First-principles data

| Crystal | Space group | System | measured | Functional | Remark | Result |
|---|---|---|---|---|---|---|
| GeBi2Te4 | - | nanosheet | - | MS2 | - | E_vac − E_CBM 4.19 eV |
| cubic CsCdCl3 | Pm-3m | +1% biaxial strain in the (001) plane | - | DFT-PBEsol | - | strain energy E_s 0.975 meV atom⁻¹; average of the two in-plane principal stresses (tension taken as positive) 0.677 GPa |
| CdMg2PI2Cl | #123 | - | - | DFT-PBE | - | c33 74.61 GPa; c44 19.00 GPa |
| GeSi3 | #31 | biaxially strained by -0.75% in the (001) plane | - | GFN1-xTB (tight binding) | - | computed minimum vertical band gap 0.445 eV |
| InSc5N6 | Cm | - | - | rev-vdW-DF2 | - | computed minimum vertical band gap 1.822 eV |
| cobalt (Co) | #225 | FM | Co (cubic close-packed (fcc), nanocrystalline, Fm-3m): ordered moment 1.8 μB (film, 21.6 nm, for Co, 300 K, SQUID magnetometry) | DFT-PBEsol | - | density of states N(E) averaged over approximately E_F ± 0.4 eV 1.138 states/eV per atom; spin polarisation near the Fermi level -61.98 %; maximum atom-resolved spin moment 1.630 μB |
| Nb5N6 | #193 | biaxially strained by +2% in the (11-20) plane | - | DFT-PBE | doubtful | density of states N(E) averaged over approximately E_F ± 0.4 eV 0.297 states/eV per atom |
| tetragonal tungsten trioxide | #129 | (100) plane strained biaxially by -1.5%, remaining dimensions unchanged | - | DFT-PBEsol | - | average nearest-neighbor distance ⟨d_NN⟩ 1.829 Å; minimum first-shell coordination distance d_min of O 1.772 Å; d_max from O to its first coordination shell 1.887 Å |
| GdPt3 | Pm-3m | - | - | MACE-MPA-0 (machine-learned potential) | - | Voigt–Reuss–Hill shear modulus 68.74 GPa; Hill-averaged Young's modulus 182.9 GPa; c11 250.6 GPa; c12 144.2 GPa; c44 81.61 GPa; VRH Poisson's ratio 0.330 |
| TiS2 | P-3m1 | +0.75% uniaxial strain along [11-20] | - | WC | - | Fermi velocity averaged over the Fermi surface 3.422 10⁵ m/s |
| SnZrBa2O6 | #123 | uniaxial strain ∥ [100]: +0.5% | - | rSCAN | - | cell volume per atom 14.5 Å3/atom |
| WMo4As4P | Cm | +1.6% biaxial strain in the (001) plane | - | DFT-PBEsol | - | d_max from P to its first coordination shell 2.503 Å; strain perpendicular to the (001) plane -1.167 % |
| SnCu2Ag | #123 | - | - | DFT-PBE | - | D_calc 9.030 g/cm³; average nearest-neighbor distance ⟨d_NN⟩ 2.789 Å; unit-cell parameter a 4.228 Å; c-axis length 3.638 Å; average distance from the Sn site to its 12 nearest neighbors 2.856 Å |
| Co2TiZrSi4 | #6 | biaxially strained by +2% in the (100) plane | - | CHGNet 0.3.0 (machine-learned potential) | - | strain energy E_s 3.733 meV atom⁻¹; average of the two in-plane principal stresses (tension taken as positive) 2.132 GPa |
| Ag3BO3 | R-3c | +1.5% biaxial strain in the (0001) plane | - | PET-OMAD-S (machine-learned potential) | doubtful: it relaxed to a cell whose proportions differ from the given one's by over 8% | strain energy E_s 1.755 meV atom⁻¹; average of the two in-plane principal stresses (tension taken as positive) 1.534 GPa |
| Nb2VCN2 | #187 | - | - | DFT-r2SCAN | - | formation energy from the elements -0.95 eV/atom |
| L12 GaFe3 | - | - | - | WC | - | net spin moment 1.70 μB/atom |
| GaInO3 | #8 | uniaxial strain ∥ [010]: +1% | - | PET-MAD-S 1.6 (machine-learned potential) | - | strain energy E_s 0.788 meV atom⁻¹; σ (uniaxial, tension positive) 2.156 GPa |
| TiSi3O8 | #122 | I-4 configuration | - | RPBE | doubtful: it includes the strain energy of another functional's geometry | total-energy difference E − E(ordered P-4m2) -13.92 meV atom⁻¹ |
| HgCdSnSe3 | #156 | - | - | r2SCAN+SOC | - | harmonic average of the effective mass of holes over crystal directions 0.536 m₀ |
| Hg2MgTe3 | #119 | uniaxial strain ∥ [110]: -2.4% | - | DFT-r2SCAN | - | computed electronic band gap 0.42 eV |
| GaSc6N7 | #166 | - | - | DFT-r2SCAN | doubtful: it includes the strain energy of another functional's geometry | formation energy from the elements -1.91 eV/atom |
| manganese selenide (MnSe) | #36 | - | - | r2SCAN0 | - | net spin moment 0.00 μB/atom |
| strontium aluminum niobate (Sr2AlNbO6) | #123 | (100) plane strained biaxially by -3%, remaining dimensions unchanged | - | PW91 | doubtful | harmonic average of the effective mass of holes over crystal directions 1.222 m₀ |